DFT results

Q: What does r²SCAN+rVV10 give for cubic Hf$_{3}$VN [Pm$\bar{3}$m] (keeping the Hf$_{3}$TaN lattice)?
A: The total magnetic moment per atom is 0.00 μB per atom.

Task: estimate the DFT-PBEsol result for rhombohedral CrTi$_{5}$MoN$_{7}$ [R3m] (keeping the CrTi$_{5}$HfN$_{7}$ lattice).
Answer: computed bandgap energy 0.00 eV

Task: estimate the r²SCAN-L result for NbAs [I41md] (+3.38% shear strain between [001] and [110]).
Answer: strain energy per atom 4.863 meV per atom and τ$_{shear}$ 2.667 GPa

Task: estimate the SevenNet-0 (machine-learned potential) result for Cs3SO4F [I4/mcm].
Answer: lowest ω$_{opt}$(Γ) (< 0 if imaginary) 19.71 cm-1

Q: What does PET-MAD-S 1.6 (machine-learned potential) give for hexagonal Mg$_{3}$Y$_{3}$AuSi$_{2}$ [P$\bar{6}$2m]?
A: The incompressibility is 69 GPa.

Task: estimate the DFT-r2SCAN result for cubic MnPtCoSn [F$\bar{4}$3m] (remark: doubtful: the cell is unstable against strain in DFT).
Answer: incompressibility 163 GPa

Task: estimate the DFT-PBEsol result for eta2-AlCu ((001)-plane biaxial strain: +1.5%).
Answer: cell volume per atom 13.9 Å^3/atom
In the lab, unstrained AlCu (C2/m) shows a volume of 14.03 Å³/atom (diffraction).

Q: What does BEEF-vdW give for In5AlN3Sb3 [Amm2]?
A: The cell volume per atom is 22.1 Å^3/atom.

Q: What does DFT-r2SCAN give for tetragonal In$_{4}$BiAs$_{2}$Sb [P$\bar{4}$m2]?
A: The ΔH$_{f}$ is -0.24 eV/atom.

Task: estimate the SCAN result for hcp vanadium metal.
Answer: DOS within ~0.2 eV of E$_{F}$ 1.733 states/eV per atom and Fermi-surface average of v$_{F}$ 3.070 10⁵ m/s

Q: What does WC give for cubic Co$_{3}$Ga [Pm$\bar{3}$m] ((001)-plane biaxial strain: -2%)?
A: The DOS within ~0.2 eV of E$_{F}$ is 1.575 states/eV per atom, the Fermi-surface average of v$_{F}$ is 1.542 10⁵ m/s, the degree of spin polarisation around E$_{F}$ is -79.57 %, the largest local magnetic moment (spin contribution) is 1.387 μB, the spin-orbit-induced magnetic anisotropy energy (positive for an easy axis) is -0.005 meV per atom and the volumetric magnetocrystalline anisotropy K$_{mc}$ (positive for easy axis, negative for easy plane) is -0.072 MJ/m³.

Task: estimate the DFT-PBEsol result for hexagonal LiInC [P6$_{3}$/mmc] (remark: doubtful: the gap is so narrow that the bands may be inverted).
Answer: CBM effective mass 0.05 m₀

Task: estimate the DFT-HSE06 result for monoclinic W$_{2}$Mo$_{2}$Se$_{3}$Te$_{5}$ [Cm] (at p = 2 GPa).
Answer: computed bandgap energy 1.09 eV

Q: What does DFT-r2SCAN give for cubic Sr$_{2}$FeZnO$_{6}$ [Fm$\bar{3}$m] (at p = 3 GPa)?
A: The DOS within ~0.2 eV of E$_{F}$ is 0.420 states/eV per atom, the degree of spin polarisation around E$_{F}$ is -90.29 % and the largest local magnetic moment (spin contribution) is 2.482 μB.

Task: estimate the DFT (LDA) result for CuBiTe3 [Cmc21].
Answer: ΔH$_{f}$ -0.04 eV/atom

Q: What does DFT-HSE06 give for monoclinic Ba$_{2}$GaSnAs [P2$_{1}$/m]?
A: The computed bandgap energy is 0.29 eV.